Simulation summary

r2SCAN+rVV10 run on intermetallic Y2Rh2Zn (Immm, orthorhombic) finished: ΔHf = -0.80 eV/atom
r2SCAN+rVV10 run on intermetallic BaNi2Sn2 (C2/m, monoclinic) finished: ΔHf = -0.43 eV/atom
DD-r2SCANH with spin-orbit coupling run on Tl3VO4 (thallium vanadium oxide) (Imm2, orthorhombic) finished: difference between the lowest direct and fundamental band gaps (E_dir − Eg) in DD-r2SCANH = 0.25 eV
DFT (r2SCAN) run on KAuHg3 (Cmcm) finished: K0 = 29 GPa
DFT (r2SCAN) run on MnCo10B3 (manganese cobalt boride) (Fm-3m, cubic) finished: elongation of the equilibrium crystal shape = 1, ECS flatness = 1, area-averaged γ of the equilibrium crystal shape (ECS) = 2.489 J/m^2, energy of formation for a particle 5 nanometres in size = 0.106 eV/atom, sphericity (Wulff construction) = 0.98
HSE06+D3 run on WO2F2 (Pmc21, orthorhombic) finished: computed bandgap = 3.96 eV
the study of a defect (r2SCAN+rVV10, against HSE06's band edges) run on Ge2TeSe (Pm, monoclinic), oxygen in an interstitial position finished: E_f(defect) at EF = (EV + EC)/2 for the most favorable chemical potentials = 0.98 eV, interstitial E_f at EF = Eg/2 (elemental chemical potential) = -1.84 eV
r2SCAN+rVV10 run on Zn2TaN3 (zinc tantalum nitride) (Cmc21, orthorhombic) finished: computed bandgap = 2.62 eV; vs experiment: Zn2TaN3 (alloy, P63mc): band gap = 2.4 eV (film, UV-Vis absorption)
DFT (r2SCAN) run on intermetallic NiIr3 (I4/mmm, tetragonal), dilute-limit Bi incorporation finished: solution enthalpy ΔH_sol of bismuth = 2.28 eV, ΔH_sol(Bi) at saturation = 2.37 eV, Bi-induced volume change per dopant atom = 8.6 Å³
r2SCAN+rVV10 run on intermetallic TaPdPt2 (Pmmn, orthorhombic) finished: ΔHf = -0.73 eV/atom
r2SCANh run on Mg16Sn15SiP32 (I-4, tetragonal) finished: computed fundamental gap including spin–orbit effects = 2.36 eV, theoretical density = 3.37 g/cc, E_hull (compound itself excluded from the hull) = 3 meV atom⁻¹
r2SCAN+rVV10 run on K3TaTe2Se2 (Fmm2, orthorhombic) finished: net magnetic moment μ = 0.00 μB per atom
hybrid DFT (HSE06) run on AgGaP2Se6 (Pbca, orthorhombic) finished: computed minimum direct energy gap = 2.49 eV, computed fundamental gap including spin–orbit effects = 2.48 eV; vs experiment: band gap = 2.6 eV (α, orthorhombic)
r2SCAN+rVV10 run on Zr3TiO8 (zirconium titanium oxide) (I-42m, tetragonal) finished: contribution of {001} to the surface area of the equilibrium crystal shape (ECS) = 3.9 %
r2SCAN+rVV10 run on AgCd3InS5 (P1) finished: K0 = 62 GPa
DFT (r2SCAN) run on Zr4SiC3 (P63/mmc, hexagonal) finished: ΔHf = -0.94 eV/atom